Calculated properties

According to PET-MAD-S 1.6 (machine-learned potential), trigonal titanium dioxide (TiO2) [P3221] has a volume per atom of 19.7 Å³ per atom. When TiO2 (P42/mnm) is measured, the volume is 10.41 Å³/atom (diffraction). According to PBEsol+D3(BJ), monoclinic AgAsPCl [Pm] (pressure: 1.5 GPa) (remark: doubtful) has a near-Fermi-level density of states (DOS, window half-width ≈ 0.2 eV) of 0.250 states/eV per atom.